DFT results

We ran HSE06@PBE on a neutral Te vacancy (site 1 of 4) in a sheet of MoTe4Br (36-atom cell) and found that its calculated maximum bandgap in the neighbourhood of the Fermi energy is 1.348 eV and its calculated HOMO-LUMO energy gap ΔEHL is 1.348 eV.

We ran DFT (PBEsol) on V substituting for Sc in rock-salt ScN in Fm-3m (1 in 16) and found that its substitution energy is 1.9 eV.

When the S_Se defect (site 1 of 2) in rhombohedral indium monoselenide (substitution level 1/14) is calculated with HSE06@PBE, the calculated maximum bandgap in the neighbourhood of the Fermi energy is 0.913 eV and the calculated HOMO-LUMO energy gap ΔEHL is 0.913 eV. In experiments on undoped InSe (R3m), the band gap is 1.35 eV (at an unstated temperature, from exciton peaks in transmission).

When monoclinic ZnCuS4 in P21/c is calculated with PET-OMat-S (machine-learned potential), the enthalpy of formation is -0.2 eV per atom.

We ran DFT (PBE) on orthorhombic ordered PtGe0.5Si0.5(100) surface in Pmma (d_slab = 9.9 Å) and found that its avg. NN distance rNN is 2.468 angstrom, its film thickness (nucleus to nucleus) is 7.754 angstrom and its shortest interatomic contact is 2.422 angstrom.

When a neutral Re vacancy (site 1 of 2) in ZrRe2 in P63/mmc (36-atom cell) is calculated with r2SCAN meta-GGA, the mean outward NN displacement Δr around the defect is -0.054 angstrom and the maximum atomic displacement in the host lattice is 0.084 angstrom.

We ran r2SCAN meta-GGA on the Al_Cd defect in tetragonal CdCr2S4 (cadmium chromium sulfide) in I41/amd (substitution level 1/4) (remark: doubtful: the moment doesn't fit the electron count, so bands are partly filled on this k-mesh) and found that its total magnetic moment per cell is 24.89 μB and its largest local magnetic moment (spin contribution) is 3.169 μB.

We ran DFT-LDA on a 2D form of monoclinic MoSeTe in Pm (1-layer) and found that its calculated direct band gap is 1.332 eV.

We ran AM05 on orthorhombic Ti2GeO6 in C222 and found that its V/N is 19 Å^3/atom.

We ran DFT (PBE) on the (110) surface of NaI in Fm-3m (4.5 Å film) (remark: doubtful: it includes the strain energy of another functional's geometry) and found that its E_surf is 0.1 J m⁻².

We ran PBE+D3(BJ) on a neutral Nb-on-Se antisite (site 2 of 4) in NbW3Se8 in Pmm2 (24-atom cell, from the pure elements) and found that its E_f is 3.2 eV.

When rock salt calcium selenide(110) surface (d_slab = 8.3 Å) is calculated with MS2 (remark: doubtful: it includes the strain energy of another functional's geometry), the E_surf is 0.9 J m⁻².

When trigonal InBP2(11-20) surface in P3m1 (d_slab = 5.4 Å) is calculated with DFT-LDA (remark: doubtful), the work function φ is 5.2 eV.

We ran DFT (PBEsol) on tetragonal Mo2Zr in I41/amd (-0.8% biaxial strain in the (001) plane) and found that its unit-cell parameter a is 5.282 angstrom and its c is 7.610 angstrom.

When the neutral Nb_Hf defect in orthorhombic Nb3HfN4 in Imm2 (supercell size: 32 atoms) is calculated with DFT (PBE), the density of electronic states g(E) within roughly 0.4 eV on either side of the Fermi level is 0.287 states/eV per atom.

We ran DFT (PBE) on orthorhombic SiCO4(110) surface in C2221 (d_slab = 13.3 Å) and found that its CBM depth below vacuum is 5.6 eV.

When a (001) slab of AlPd (~7 Å thick, outermost Al replaced by Pt) is calculated with WC, the density of electronic states g(E) within roughly 0.2 eV on either side of the Fermi level is 0.429 states/eV per atom.

We ran DFT-LDA on trigonal PdMnTe2(10-10) surface in P-3m1 (d_slab = 14.3 Å) and found that its magnetization M is 0.9 μB per atom.

When monoclinic GaAl3P3As in Cm is calculated with DFT (PBEsol), the ε(0) is 11.

When monoclinic SnTiSe4 in P2/m is calculated with DFT-LDA, the V/N is 23 Å^3/atom.

We ran DFT (PBE) on monoclinic NbTa5N3 in Cm and found that its mean Nb–neighbor distance (3 nearest neighbors) is 2.174 angstrom and its mean Ta–neighbor distance (3 nearest neighbors) is 2.164 angstrom.

We ran DFT (PBE) on a neutral C-on-Ge antisite (site 1 of 2) in Si2CGe in R3m (32-atom cell) and found that its density of electronic states g(E) within roughly 0.4 eV on either side of the Fermi level is 0.194 states/eV per atom.

When a neutral O vacancy (site 1 of 2) in KTaO3 in P4/mmm (under -1% of biaxial strain in the (001) plane, 30-atom cell) is calculated with DFT (PBE) (remark: doubtful: the moment doesn't fit the electron count, so bands are partly filled on this k-mesh), the total magnetic moment per cell is 1.186 μB and the largest local magnetic moment (spin contribution) is 0.071 μB.

When monoclinic B3N2P(010) surface in Cm (d_slab = 8.0 Å) is calculated with PBE+D3(BJ), the density of electronic states g(E) within roughly 0.2 eV on either side of the Fermi level is 0.066 states/eV per atom.